When YSc4GaN6 [Pmmm] is calculated with PET-OMAD-S+D3(BJ) (machine-learned potential), the volume is 11.2 Å³/atom.

When GaAlNP [P3m1] (at 1.5 GPa) is calculated with MS-B86bl, the volume is 15.6 Å³/atom.

When L12 Pt3Pb [Pm-3m] is calculated with r²SCAN, the volume is 17.1 Å³/atom. When it is measured, the volume is 16.71 Å³/atom (diffraction).

When monoclinic Ca2MnN2 [C2/m] is calculated with MACE-MPA-0 (machine-learned potential) (remark: not the ground state), the volume is 15.3 Å³/atom.

We ran Stillinger-Weber (force field) on monoclinic ordered Cd0.25Zn0.75Se0.75Te0.25 [Cm] (-3% uniaxial strain along [001]) and found that its volume is 25.0 Å³/atom.

When tetragonal HgRb2Se2 [I4/mmm] is calculated with r²SCAN, the volume is 42.4 Å³/atom.

When tetragonal BaGa3Mg [I4mm] is calculated with PET-OMAD-S (machine-learned potential), the volume is 23.4 Å³/atom.

When Mg4STe3 [Cm] (-1% biaxial strain in the (001) plane) is calculated with r²SCAN, the volume is 30.4 Å³/atom.

When Cd3Zn2Se2Te3 [Imm2] is calculated with PBEsol, the volume is 29.1 Å³/atom.

When hexagonal As2In3Sb [P63mc] is calculated with LDA, the volume is 29.9 Å³/atom.

When trigonal Co2Mn9Pt [P-3m1] is calculated with PBEsol, the volume is 10.7 Å³/atom.

When hexagonal Al3AuIn2Sc3 [P-62m] is calculated with PBEsol, the volume is 19.4 Å³/atom.

When PtNi3 [R-3m] is calculated with HSE06, the volume is 12.6 Å³/atom.

When rhombohedral Sb2Te3 [R-3m] (-1.6% uniaxial strain along [1-100]) is calculated with SCAN+rVV10, the volume is 32.2 Å³/atom. As measured, unstrained Sb2Te3 (R-3m) has a volume of 31.97 Å³/atom (302 K, diffraction).

We ran r²SCAN on tetragonal AuBCuGaO4 [I-4] and found that its volume is 10.6 Å³/atom.

We ran PBEsol on rhombohedral CsLaSTe [R3m] and found that its volume is 36.2 Å³/atom.

When trigonal BaO8SSeSr [P3m1] (+1% biaxial strain in the (10-10) plane) is calculated with r²SCAN, the volume is 18.0 Å³/atom.

When rock-salt NSc [Fm-3m] (-1.5% biaxial strain in the (110) plane) is calculated with r²SCAN, the volume is 11.1 Å³/atom. Measurements on unstrained NSc (Fm-3m) find a volume of 10.94 Å³/atom (diffraction).

We ran LDA on tetragonal Ag2MgS4Si [I-4] and found that its volume is 20.4 Å³/atom.

We ran PBEsol on tetragonal NiPdPt8 [P4/m] (+0.8% biaxial strain in the (001) plane) and found that its volume is 14.6 Å³/atom.

When SrAgP [P63/mmc] is calculated with r²SCAN, the volume is 23.3 Å³/atom. When it is measured, the volume is 23.09 Å³/atom (diffraction).

When rhombohedral OZn [R3m] is calculated with vdW-DF2, the volume is 13.0 Å³/atom. Experimentally, OZn (P63mc) has a volume of 11.90 Å³/atom (293 K, diffraction).

We ran r²SCAN on MgZn3Te4 [P-43m] (-1.5% biaxial strain in the (110) plane) and found that its volume is 29.3 Å³/atom.

We ran PET-OMat-S (machine-learned potential) on cubic FeGa2 [Fm-3m] (remark: not the ground state) and found that its volume is 15.8 Å³/atom.